Calculated properties

1. kesterite CZTS: PBEsol volume per atom 19.4 A^3/atom [measured: volume 20.02 Å³/atom (293 K, diffraction)]
2. tungsten diselenide, two-dimensional crystal, +2% equibiaxial in-plane strain: PBE ionisation energy 5.15 eV
3. MoSi6VZr (P2): PBE volume per atom 14.3 A^3/atom
4. scheelite-type calcium molybdate (I41/a): PBEsol volume per atom 12.8 A^3/atom [measured: volume 12.99 Å³/atom (298 K, diffraction)]
5. Fe2S3 (R-3c), -1.5% uniaxial strain along [0001]: PBEsol calculated bandgap 0.00 eV
6. Fe3Ge (Pm-3m), -1.5% uniaxial deformation along [110]: PET-OMat-S (machine-learned potential) volume per atom 11.9 A^3/atom [measured: unstrained Fe3Ge (P63/mmc): volume 12.21 Å³/atom (diffraction)]
7. Ruddlesden-Popper Mo2O7Sr3 (I4/mmm), (001)-plane biaxial strain: +2%: LAK electronic DOS in a window of about ±0.4 eV centered on the Fermi energy 0.365 states/eV per atom
8. InF3 (Pm-3m), -2% biaxial strain in the (110) plane: PBE strain-induced change in total energy 7.136 meV per atom, average in-plane stress (tensile positive) -2.893 GPa
9. BaZrO3 (P4mm), at 8 GPa: PBEsol a 4.129 Å, c 4.129 Å, ρ_calc 6.524 g/cm^3, mean nearest-neighbour distance 2.235 Å, average of the 6 shortest interatomic distances from the Zr site 2.064 Å [measured: BaZrO3 (perovskite type, Pm-3m) at ambient pressure: density 6.232 g/cm³ (X-ray cell volume)]
10. NiAs-type palladium antimonide: PBE volume per atom 21.5 A^3/atom [measured: volume 20.10 Å³/atom (diffraction)]
11. ordered InP0.5As0.5 (P-4m2): MACE-MPA-0 (machine-learned potential) bulk modulus K 61 GPa
12. pre-perovskite PbTiO3 (I4/m): r2SCAN harmonic average of the effective mass of holes over crystal directions 1.106 mₑ
13. Ge2Sc4Se3Te5 (R3m): rev-vdW-DF2 ρ_calc 5.058 g/cm^3, mean nearest-neighbour distance 2.740 Å, a 3.832 Å, c 92.92 Å, average first-shell bond length around the Sc site 3.156 Å
14. α-ZrSi (Pnma): PBEsol volume per atom 17.3 A^3/atom [measured: volume 17.41 Å³/atom (diffraction)]
15. PbSe2Sn (R-3m), +3.6% uniaxial deformation along [11-20]: HSE03+SOC calculated bandgap 0.00 eV
16. CdMg2Se4Sn (P4/mmm): MACE-MPA-0 (machine-learned potential) ΔHf -0.80 eV per atom